Calculated properties

a double perovskite WMgCa2O6(10-1) slab (top layer O, then O, from the bulk band edges) was studied in r²SCAN, where its ionization potential equals 7.27 eV.
a K4(H6TeO6)(P4O12)·2H2O(001) slab (space group C2/c, #15) (top layer 2 H, then HO2 (out of KH2O3), O and Te, from the bulk band edges) was studied in r²SCAN, where its ionization potential equals 6.87 eV.
a rock-salt CaS(210) slab (space group Fm-3m, #225) (top layer a half layer of CaS, then CaS, from the bulk band edges) was studied in r²SCAN, where its ionization potential equals 5.12 eV.
The (101) surface of CuZn2GaS4 (space group I-42m) (ending in half a plane of Cu over S, from the bulk band edges) was studied in r²SCAN, where its ionization potential equals 5.55 eV.
Within r²SCAN, the (110) surface of SrCu2O4 (space group I41/a) (ending in half a plane of Cu over O, from the bulk band edges) is found to have an ionization potential of 5.63 eV.
an AlGaO3(100) slab (space group Pna2_1, #33) (top layer 2 O (out of Ga2Al2O3), then Ga2Al2O (out of Ga2Al2O3) and 6 O, from the bulk band edges) was studied in r²SCAN, where its ionization potential equals 7.63 eV.
Within r²SCAN, the (001) surface of Na3GaF6 (space group P21/c) (ending in Na over F, from the bulk band edges) is found to have an ionization potential of 7.99 eV.
a TaBi3O7(110) slab (space group C222_1, #20) (top layer a half layer of O, then Bi, Bi, a half layer of O and O, from the bulk band edges) was studied in HSE, where its ionization potential equals 5.57 eV.
a CuAs2(001) slab (space group P2_1/c, #14) (top layer CuAs, then As, from the bulk band edges) was studied in r²SCAN, where its ionization potential equals 4.91 eV.
a Bi2Se3O10(110) slab (space group C2/c, #15) (top layer O, then a half layer of O and Se, from the bulk band edges) was studied in r²SCAN, where its ionization potential equals 7.31 eV.
a 2H-WS2(0001) slab (space group P6_3/mmc, #194) (top layer S, then W, from the bulk band edges) was studied in HSE, where its ionization potential equals 5.47 eV. In experiments on WS2 (R3m), the ionisation energy is 5.74 eV (film, 1 layer).
Within r²SCAN, the (100) surface of HfTiO4 (space group I41md) (ending in O over HfTiO2, from the bulk band edges) is found to have an ionization potential of 7.43 eV.
a MnTlAs3S6(11-20) slab (space group P31c, #159) (top layer S, then As, S, S (out of AsS), As and TlMnS, from the bulk band edges) was studied in HSE, where its ionization potential equals 6.28 eV.
a double perovskite MoZnBa2O6(110) slab (top layer 2 O, then Ba2ZnMoO2, from the bulk band edges) was studied in r²SCAN, where its ionization potential equals 6.20 eV.
a Lu2CaO4(001) slab (space group Pnma, #62) (top layer O, then O and Ca, from the bulk band edges) was studied in r²SCAN, where its ionization potential equals 5.77 eV.
Within HSE, a Ca3SeS2(10-12) slab (space group P-3m1, #164) (top layer Ca3SeS2, then Ca3SeS2, from the bulk band edges) is found to have an ionization potential of 5.19 eV.
The (103) surface of LiErO2 (space group I41/amd) (ending in Li over O and O, from the bulk band edges) was studied in r²SCAN (remark: 4f levels left out), where its ionization potential equals 5.55 eV.
a CaSb10O10S6(10-1) slab (space group C2/c, #15) (top layer Sb, then S, from the bulk band edges) was studied in r²SCAN, where its ionization potential equals 5.14 eV.
Within r2SCAN+U, a MnZnSi2O6(100) slab (space group C2/c, #15) (top layer O, then O, Si, a half layer of O and ZnMn, from the bulk band edges) is found to have an ionization potential of 7.20 eV.
a Nb3NaO8(110) slab (space group Ibam, #72) (top layer 2 O, then O and Na2Nb2, from the bulk band edges) was studied in HSE, where its ionization potential equals 7.37 eV.
Within r²SCAN, a HoAl3B4O12(10-11) slab (space group R32, #155) (top layer O, then O and B, from the bulk band edges) (remark: 4f levels left out) is found to have an ionization potential of 7.83 eV.
Within r2SCAN+rVV10, an ordered SnTe0.2Se0.8(100) slab (space group I4, #79) (top layer Se, then Sn, from the bulk band edges) is found to have an ionization potential of 4.41 eV.
Within HSE, a (110) slab of grossite (Al4CaO7) (top layer O, then Al, a half layer of O and Al, from the bulk band edges) is found to have an ionization potential of 9.66 eV.
Within r²SCAN, a Ti7Ca2O16(2-1-13) slab (space group R-3, #148) (top layer 5 O, then 3 O, from the bulk band edges) is found to have an ionization potential of 7.08 eV.